Computed values

BaSrTi2Se6 (space group P4/mmm) / DFT-PBE / D_calc 5.107 g/cm^3 / average nearest-neighbour interatomic distance 2.730 Å / lattice parameter a 5.058 Å / unit-cell parameter c 10.10 Å / average nearest-neighbor distance at the 2-coordinate Se site 2.528 Å
FePt5 (space group P-3m1, no. 164) / DFT-PBE / D_calc 18.85 g/cm^3 / average nearest-neighbour interatomic distance 2.703 Å / lattice parameter a 2.770 Å / unit-cell parameter c 13.67 Å / average nearest-neighbor distance at the 12-coordinate Pt site 2.792 Å
TiMoCo4 (space group F-43m), +1% uniaxial strain along [111] / EAM (force field) / elastic strain energy 0.858 meV/atom / tension-positive uniaxial stress 2.058 GPa
Sn2GeSiO8 (space group I-4, no. 82), -0.8% (110) biaxial strain / rigid-ion Morse (force field) / elastic strain energy 0.903 meV/atom / average in-plane stress (tensile positive) -2.119 GPa
Ga3B2N5 (space group I-4m2) / DFT (LDA) / hole eff. mass (directional harmonic avg.) 0.517 m_e
TiCrN2 (space group P4/mmm), -1.2% biaxial strain in the (110) plane / r²SCAN+rVV10 / magnetic moment per atom 0.6 μB/atom
AgCu2Al (space group R-3m, no. 166) / optB88-vdW / lowest zone-center optical phonon frequency (negative if imaginary) 42.61 cm-1
Co3Pd2Ni3 (space group Pm), +1% biaxial strain in the (001) plane / MACE-MPA-0 (machine-learned potential) / mean atomic volume 12 Å³/atom
In3Al2P5 (space group R3m) / DFT-PBE / heat of formation -0.4 eV per atom
VPtSe4 (space group P2/m, no. 10), at 6 GPa / DFT-PBEsol / electronic DOS in a window of about ±0.2 eV centered on the Fermi energy 0.486 states/eV per atom / spin polarization around the Fermi energy 56.88 % / largest single-site spin moment (m_max) 1.258 Bohr magnetons
InAlN2 (space group P3m1, no. 156), uniaxially strained by +1.5% along [0001] / MACE-MPA-0 (machine-learned potential) (remark: without LO-TO splitting) / maximum zone-center phonon frequency (no LO-TO splitting) 690 cm-1
InGaSeTe (space group Cm, no. 8) / PBE+D3(BJ) / mean atomic volume 29 Å³/atom
cubic barium metastannate, uniaxially strained by -0.5% along [001] / DFT-PBE (remark: doubtful) / hole eff. mass (directional harmonic avg.) 1.014 m_e
Ba3TaPb2O9 (space group P4/mmm, no. 123) / DFT-PBE / mean atomic volume 16 Å³/atom
ZrHfS4 (space group P-6m2) / r²SCAN+rVV10 (remark: doubtful: it includes the strain energy of another functional's geometry) / heat of formation -1.6 eV per atom
AlB2N3 (space group Cm, no. 8), +2.4% (001) biaxial strain / MS2 / hole eff. mass (directional harmonic avg.) 1.079 m_e
magnesium tin nitride (space group I-42d, no. 122) / DFT-PBE / hole eff. mass (directional harmonic avg.) 0.344 m_e / arithmetic mean of the Voigt and Reuss shear moduli 59.73 GPa / Hill-averaged Young's modulus 153.8 GPa / elastic stiffness c11 160.4 GPa / elastic stiffness c12 95.10 GPa
TiGeSi4N8 (space group F-43m, no. 216) / DFT-PBEsol / arithmetic mean of the Voigt and Reuss shear moduli 170.7 GPa / Hill-averaged Young's modulus 424.2 GPa / elastic stiffness c11 425.7 GPa / elastic stiffness c12 198.6 GPa / elastic stiffness c44 224.4 GPa
wurtzite-derived magnesium germanium nitride / BLYP+D3 / heat of formation -0.9 eV per atom
Mg2Zn (space group P-62m, no. 189) / BLYP (remark: doubtful: it includes the strain energy of another functional's geometry) / heat of formation 0.0 eV per atom
SnAsBr (space group P3m1) / DFT (LDA) / calculated E_gap 0.2 eV
CdZnS2 (space group Pm), -0.75% biaxial strain in the (001) plane / DFT-PBEsol / mean atomic volume 22 Å³/atom
TiPtS4 (space group P2/m, no. 10) / PBE+D3(BJ) / mean atomic volume 18 Å³/atom
C15 ZrMo2 (space group Fd-3m, no. 227), +1.6% (001) biaxial strain / PET-OMat-S (machine-learned potential) / mean atomic volume 19 Å³/atom; vs observed: unstrained ZrMo2 (Fd-3m): volume 18.15 Å³/atom (diffraction)
AlGaSe2Te (space group R3m, no. 160) / r²SCAN+rVV10 / calculated E_gap 0.0 eV
CdZnO2 (space group R3m) / MACE-MPA-0+D3(BJ) (machine-learned potential) / heat of formation -1.3 eV per atom
Ca3SiSe (space group P3m1, no. 156) / DFT-PBE / calculated minimum direct band gap 0.833 eV
tungsten(IV) telluride, atomically thin sheet / optB86b-vdW / electronic DOS in a window of about ±0.2 eV centered on the Fermi energy 0.167 states/eV per atom
SnSi3O8 (space group P3m1, no. 156) / DFT-r2SCAN / mean atomic volume 19 Å³/atom
RbLaF4 (space group R-3m), -0.8% biaxial strain in the (0001) plane / optB88-vdW / mean atomic volume 19 Å³/atom; vs observed: unstrained RbLaF4 (Pnma): volume 16.84 Å³/atom (295 K, diffraction)
Pd6Ge2Si (space group P-62c, no. 190) / DFT (LDA) (remark: doubtful: it includes the strain energy of another functional's geometry) / heat of formation -0.6 eV per atom
orthorhombic tridymite (silicon(IV) oxide) (space group C222_1, no. 20) / DFT-PBEsol / calculated minimum direct band gap 5.630 eV; vs observed: SiO2 (P42/mnm): optical gap 8.75 eV (single crystal, 290 K, optical absorption threshold)